{"compound": "trigonal HgCdS2", "space_group": "P3m1", "method": "DD-RSH-CAM with spin-orbit coupling", "calculated E_gap [eV]": 1.51}
{"compound": "CuAl2-type Ta2Ni", "space_group": "I4/mcm", "system": "(321) slab, spin polarization neglected", "method": "r²SCAN", "E_surf [J/m²]": 2.96}
{"compound": "NaSrHg", "space_group": "Pnma", "method": "r2SCAN+rVV10", "enthalpy of formation [eV/atom]": -0.34}
{"compound": "orthorhombic Ca3Ga4O9", "space_group": "Cmm2", "method": "r2SCAN+rVV10", "maximum electromechanical coupling coefficient k_t² [%]": 0.6, "maximum longitudinal piezoelectric strain coefficient [pC/N]": 2.89, "highest longitudinal piezoelectric stress constant [C/m2]": 0.28, "max. clamped-film piezoelectric constant e31,f [C/m2]": 0.36, "g33,max [mV m/N]": 32.9, "highest thin-film figure of merit for energy harvesting (e31,f²/ε) [GPa]": 1.5}
{"compound": "orthorhombic YGaN2", "space_group": "Pmc2_1", "system": "(110) slab", "method": "r²SCAN", "E_surf [J/m²]": 1.16}
{"compound": "tetragonal Ga2TeSe2", "space_group": "I4_1md", "system": "(100) slab", "method": "r²SCAN", "E_surf [J/m²]": 0.49}
{"compound": "rhombohedral BiScTe3", "space_group": "R3m", "method": "r²SCAN", "rigidity modulus [GPa]": 16, "elastic modulus [GPa]": 39}
{"compound": "trigonal CaAu6Bi2", "space_group": "P3m1", "method": "r2SCAN+rVV10", "volume [Å^3/atom]": 21.0}
{"compound": "monoclinic Ag2In2GeS6", "space_group": "Cc", "method": "r2SCAN's bands fitted to HSE06's (with spin-orbit coupling)", "HSE06+SOC band gap of the bands used [eV]": 2.06}
{"compound": "Sb3TeSe2", "space_group": "P-3m1", "system": "(0001) surface", "method": "r2SCAN+rVV10", "E_surf [J/m²]": 0.17}
{"compound": "cubic PbS2", "space_group": "Fd-3m", "system": "temperature: 300", "method": "Boltzmann equation in PET-MAD, on a structure that the potential relaxed and DFT didn't", "coherence fraction κC/κL at 300 K (MLIP, BTE) [%]": 8.87, "proportion of heat-carrying phonon scattering due to 4-phonon interactions at 300 K (Peierls-Boltzmann equation, machine-learning force field) [%]": 6.5, "MLIP-BTE mean free path Λ50 at 50% thermal conductivity accumulation at 300 K [nm]": 42.2, "lattice thermal conductivity along the a axis at 300 K from the Boltzmann transport equation with a machine learning interatomic potential [W m⁻¹ K⁻¹]": 2.87, "lattice thermal conductivity κb at 300 K from BTE calculations with an ML potential [W m⁻¹ K⁻¹]": 2.87, "κph ∥ c (300 K, BTE, ML potential) [W m⁻¹ K⁻¹]": 2.87}
{"compound": "triclinic Mn4Al11", "method": "r²SCAN", "enthalpy of formation [eV/atom]": -0.22, "experiment": "formation enthalpy -318.1 kJ/mol, or -0.2198 eV/atom"}
{"compound": "trigonal Nd2O2Se", "space_group": "P-3m1", "method": "r²SCAN", "enthalpy of formation [eV/atom]": -3.32}
{"compound": "grossite (CaAl4O7)", "system": "temperature: 300, mass of: Ca, mass: 112.4", "method": "Boltzmann equation in r2SCAN, with Ca's mass set to 112.4", "directionally averaged κL at 300 K from the r2SCAN phonon BTE with one element's mass altered [W m⁻¹ K⁻¹]": 7.70, "lattice thermal conductivity along the most conductive direction at 300 K (BTE, r2SCAN, atomic mass of one element changed) [W m⁻¹ K⁻¹]": 9.68, "smallest principal component of the lattice thermal conductivity tensor at 300 K from the Boltzmann transport equation with r²SCAN and a modified mass for one element [W m⁻¹ K⁻¹]": 6.69, "κ_lat anisotropy ratio (max/min) at 300 K from the r2SCAN phonon BTE with mass substitution on a single element": 1.45, "direction-averaged κL at 300 K without isotope scattering (r2SCAN phonon BTE, modified atomic mass for one element) [W m⁻¹ K⁻¹]": 7.76, "mean phonon Γ/ω at 300 K (r2SCAN BTE, atomic mass of one species altered) [%]": 1.21}
{"compound": "1T-TiSe2", "system": "gap: HSE06, wavelength: 193, period: 100, width: 30, height: 150", "method": "an index that was given by hand", "remark": "with an index that was given by hand", "extinction ratio of the wire-grid polariser at a wavelength of 193 nm [dB]": 15.9, "WGP transmittance at 193 nm [%]": 29, "index of refraction of the film at 193 nm": 1.58, "extinction coefficient κ of the film at a wavelength of 193 nm": 1.02}
{"compound": "hexagonal NbCr2", "space_group": "P6_3/mmc", "method": "r²SCAN", "crystallographic density Dx [g/cm^3]": 7.90, "E_compound − E_competing phases [meV per atom]": 167, "atomisation energy per atom [eV/atom]": 4.28, "density of states at the Fermi energy [per eV per atom]": 0.89, "experiment": "density 7.6 g/cm³ (C14)"}